Task: estimate the PBEsol result for Ba2YZrO6 (No. 12).
Answer: volume 15.5 Å³/atom

Task: estimate the optB88-vdW result for iodine (I) (No. 139).
Answer: volume 41.2 Å³/atom
As measured, I (Cmce) has a volume of 42.63 Å³/atom (diffraction).

Q: What does PET-OMAD-S+D3(BJ) (machine-learned potential) give for Li2TiBr6 (No. 162)?
A: The volume is 22.9 Å³/atom.

Q: What does r2SCAN give for Mg2YAsO6 (No. 146) (R3 ordering, 100% unlike pairs)?
A: The volume is 10.9 Å³/atom.

Q: What does r2SCAN give for In2BSbAs2 (No. 44) (uniaxial strain ∥ [100]: +1%)?
A: The volume is 25.1 Å³/atom.

Task: estimate the r2SCAN+D3(BJ) result for W2SSe2Te (No. 156) (biaxially strained by +1.6% in the (0001) plane).
Answer: volume 21.5 Å³/atom

Q: What does r2SCAN give for Ru4NbC3N2 (No. 166)?
A: The volume is 10.4 Å³/atom.

Q: What does r2SCAN give for Mn5Si2Al (No. 139)?
A: The volume is 11.2 Å³/atom.

Task: estimate the PET-OMat-S (machine-learned potential) result for RuPt4NiGe4 (No. 38).
Answer: volume 15.8 Å³/atom

Task: estimate the rev-vdW-DF2 result for CdN3 (No. 14).
Answer: volume 15.2 Å³/atom

Q: What does r2SCAN give for bismuth oxysulfide (Bi2O2S) (No. 58) (biaxially strained by +1.5% in the (100) plane)?
A: The volume is 18.4 Å³/atom.

Q: What does PBEsol give for Ca6HfS8 (Fm-3m)?
A: The volume is 23.3 Å³/atom.

Q: What does MACE-MPA-0 (machine-learned potential) give for Ca3ScNSb2 (Immm)?
A: The volume is 24.5 Å³/atom.

Task: estimate the PBEsol result for Mn2Fe3Pt2Ni (No. 25) (at p = 9 GPa) (remark: not the ground state; doubtful: it relaxed to a cell whose proportions differ from the given one's by over 8%).
Answer: volume 11.5 Å³/atom

Task: estimate the PBEsol result for Co7Pd (P-6m2).
Answer: volume 10.9 Å³/atom

Q: What does PBEsol give for RuBi2O6 (No. 12) (biaxially strained by -1.6% in the (100) plane)?
A: The volume is 12.9 Å³/atom.

Task: estimate the HSE06 result for Ba2MoWO8 (No. 82).
Answer: volume 16.9 Å³/atom

Task: estimate the r2SCAN result for Ba2CaMgCd2N2As2 (No. 8).
Answer: volume 22.1 Å³/atom

Task: estimate the MACE-MPA-0 (machine-learned potential) result for SrGe3Te4 (No. 6).
Answer: volume 30.7 Å³/atom

Task: estimate the SevenNet-0 (machine-learned potential) result for Zn5Ir6Al (Immm) (+2% uniaxial strain along [100]).
Answer: volume 14.1 Å³/atom

Task: estimate the PBEsol result for Rh2AlIn (P-3m1).
Answer: volume 14.8 Å³/atom

Q: What does r2SCAN give for Fe2MnNi (No. 225)?
A: The volume is 12.0 Å³/atom.

Q: What does SevenNet-l3i5 (machine-learned potential) give for ordered FeGa0.2Al0.8 (No. 123)?
A: The volume is 11.9 Å³/atom.

Q: What does PBEsol give for HMnOI (Cmc21)?
A: The volume is 15.9 Å³/atom.